Task: estimate the GGA-PBE result for YBiAl₂O₆ in R32.
Answer: electron effective mass m* 0.39 m_0

Task: estimate the PBE+U result for CsFeGeO₄ in P6₃.
Answer: formation energy -2.01 eV/atom

Q: What does GGA-PBE give for GeSiCSn in P3m1?
A: The V/N is 19.0 Å³/atom.

Task: estimate the DFT-LDA result for Ru₂CuNi in P2/m (at a pressure of 5 GPa).
Answer: near-Fermi-level density of states (DOS, window half-width ≈ 0.2 eV) 1.189 states/eV per atom and mean carrier speed at the Fermi energy 3.528 10⁵ m/s

Task: estimate the GGA-PBEsol result for CuAuSn₈ in C222 (remark: doubtful).
Answer: near-Fermi-level density of states (DOS, window half-width ≈ 0.2 eV) 0.458 states/eV per atom

Task: estimate the GGA-PBE result for ScCdInC₂ in P4̄m2.
Answer: calculated band-gap energy 0.00 eV

Q: What does GGA-PBEsol give for AlScO3 in Pm-3m?
A: The V/N is 9.4 Å³/atom.
Experiment gives AlScO3 (Pnma) a volume of 9.30 Å³/atom (293 K, diffraction).

Q: What does GGA-PBE give for a two-dimensional (2D) nanosheet of ordered ZrNCl₀.₇₅Br₀.₂₅ (remark: doubtful)?
A: The ionization energy is 6.49 eV.

Q: What does WC give for CoNi2Si6 in Immm (at 2.5 GPa)?
A: The near-Fermi-level density of states (DOS, window half-width ≈ 0.2 eV) is 0.136 states/eV per atom.

Q: What does PBE+D3(BJ) give for 3R-NbS₂ in R3m?
A: The V/N is 18.5 Å³/atom.

Task: estimate the DFT-LDA result for Li₄SnH₄ in I4/m (same cell size and shape as Li₄VH₄).
Answer: near-Fermi-level density of states (DOS, window half-width ≈ 0.2 eV) 0.168 states/eV per atom

Q: What does WC give for Mn2Te3 in R-3c (+0.8% biaxial strain in the (0001) plane)?
A: The magnetic moment is 0.00 μB/atom.

Q: What does GGA-PBEsol give for a two-dimensional (2D) nanosheet of ordered W₀.₅Mo₀.₅SSe (biaxially strained in plane by +2.25%) (remark: without LO-TO splitting)?
A: The highest-frequency Γ mode without LO–TO splitting is 401 1/cm.

Q: What does DFT-LDA give for Hg₆S₃SeTe₂ in P3m1 (remark: doubtful: it includes the strain energy of another functional's geometry)?
A: The formation energy is -0.18 eV/atom.

Q: What does GGA-PBEsol give for Ag₃Cu₂Cl₅ in C2/m (biaxial ε∥ = -1%, (010) plane)?
A: The calculated direct band gap is 0.659 eV.

Q: What does PET-OMAD-S (machine-learned potential) give for PtSSe in P-1 (P-1 order with 62% unlike pairs) (remark: doubtful: it includes the strain energy of another functional's geometry)?
A: The configurational energy (C2/m ordering taken as zero) is -0.884 meV atom⁻¹.